Calculated properties

With vdW-DF, we obtain for LuHBrI (space group P6<sub>3</sub>mc, hexagonal) a volume of 26 Å³ per atom.
Calculations on Mg3Zn4Se7 (space group R3) with HSE yield a calculated band gap of 2.9 eV.
Calculations on IrPtGe (space group P-62m, hexagonal) with SevenNet-l3i5 (machine-learned potential) yield a shear modulus (Hill average) of 32.46 GPa, a Young's modulus (Hill average) of 92.68 GPa, an elastic constant C11 of 275.1 GPa, an elastic constant C12 of 203.6 GPa, an elastic constant C13 of 192.8 GPa and an elastic constant C33 of 221.2 GPa.
With GGA-PBEsol, we obtain for MgLa<sub>3</sub>O (space group Pm-3m, cubic) an energy of formation of -1.3 eV per atom.
With r²SCAN, we obtain for Ti3Rh2Pd (space group P4/mmm) an energy of formation of -0.7 eV per atom.
With GGA-PBEsol, we obtain for TaMoSi (space group Cmcm, orthorhombic) a volume of 15 Å³ per atom.
Calculations on BiSAt (space group P2<sub>1</sub>/m, monoclinic) (+1.5% uniaxial strain along [100]) with rVV10 yield a calculated band gap of 1.1 eV.
With r²SCAN, we obtain for Ga<sub>3</sub>AlAsSb<sub>3</sub> (space group Pmm2, orthorhombic) (+1.2% biaxial strain in the (100) plane) a lowest optical phonon at the zone centre (negative if imaginary) of 57.78 cm⁻¹.
Calculations on WReSe<sub>3</sub>Te (space group P3m1, trigonal) with rVV10 yield a density of states within about 0.4 eV of the Fermi level of 0.507 states/eV per atom, a spin polarisation near the Fermi level of 7.19 % and a largest spin moment on one atom of 0.447 μB.
Calculations on Ti2Se (space group P63/mmc) with rev-vdW-DF2 yield a lowest optical phonon at the zone centre (negative if imaginary) of 97.89 cm⁻¹.
With SCAN+rVV10, we obtain for FeNi3Al4 (space group P4/mmm) (+2.4% biaxial strain in the (100) plane, other dimensions held) a density of states within about 0.2 eV of the Fermi level of 0.572 states/eV per atom, an energy relative to the unstrained cell of 17.13 meV/atom and a mean in-plane stress, positive in tension of 9.637 GPa.
Calculations on AgPbTeF (space group P4/nmm, tetragonal) with r²SCANh yield a calculated band gap of 1.6 eV.
Calculations on ScAg2Ga2 (space group I4/mmm) with r²SCAN yield an energy of formation of -0.2 eV per atom.
Calculations on K<sub>3</sub>LuBi<sub>2</sub>O<sub>8</sub> (space group P-3m1, trigonal) with r²SCAN+D3(BJ)-ATM yield a mean electron mass of 0.42 electron masses.
Calculations on Ra<sub>2</sub>AsI (space group R-3m, rhombohedral) (-2% uniaxial strain along [11-20]) with HSE yield a calculated band gap of 1.9 eV.
With r²SCAN, we obtain for Y<sub>3</sub>InN (space group Pm-3m, cubic) (on the lattice of Sc3InN) a lowest optical phonon at the zone centre (negative if imaginary) of 161.3 cm⁻¹.
With r²SCAN, we obtain for KNaNb2O6 (space group Pm) (-0.75% biaxial strain in the (001) plane) (remark: doubtful: two programs disagree under PBEsol) a shortest distance from Na to its first shell of neighbours of 2.475 Å and a longest distance from Na to its first shell of neighbours of 3.202 Å.
Calculations on face-centered cubic Pb with DFT-LDA yield a density of states within about 0.2 eV of the Fermi level of 0.480 states/eV per atom, a mean Fermi velocity of 14.68 10⁵ m/s, a shear modulus (Hill average) of 13.44 GPa, a Young's modulus (Hill average) of 37.19 GPa, an elastic constant C11 of 62.25 GPa and an elastic constant C12 of 48.76 GPa. In experiments on it, the shear modulus is 5.4 GPa (polycrystal, rolled), the Young's modulus is 15.7 GPa (polycrystal, rolled), the C11 is 48 GPa (single crystal, 298 K) and the C12 is 41 GPa (single crystal, 298 K).
Calculations on FeS (space group P4/nmm, tetragonal) (+1% uniaxial strain along [100]) with r²SCAN+D3(BJ) (remark: without LO-TO splitting) yield a top optical phonon of 426 cm⁻¹.
With HSE, we obtain for CrB-type YSi (space group Cmcm, orthorhombic) (-0.8% uniaxial strain along [100]) (remark: without LO-TO splitting) a top optical phonon of 348 cm⁻¹.
Calculations on Zn<sub>4</sub>AsPN<sub>6</sub> (space group Cm, monoclinic) with MACE-MPA-0 (machine-learned potential) (remark: without LO-TO splitting) yield a top optical phonon of 859 cm⁻¹.
Calculations on cotunnite (PbCl2) (space group Pnma) (at 8 GPa) with PET-OMAD-S (machine-learned potential) yield a volume of 22 Å³ per atom. Experimentally, PbCl2 (Pnma) at ambient pressure has a volume of 25.91 Å³/atom (diffraction).
With r²SCAN+SOC, we obtain for Ca<sub>2</sub>Cu<sub>2</sub>PAs (space group P-6m2, hexagonal) a density of states within about 0.2 eV of the Fermi level of 0.100 states/eV per atom.
Calculations on CaAgIn (space group I4/mmm) with r²SCAN yield a resistivity from phonons at 300 K (in the basal plane) of 11.29 μΩ cm, a resistivity from phonons at 300 K (along c) of 99.23 μΩ cm, an electron-phonon coupling constant λ of 0.333 and an electrons' mean free path at 300 K of 13.60 nm.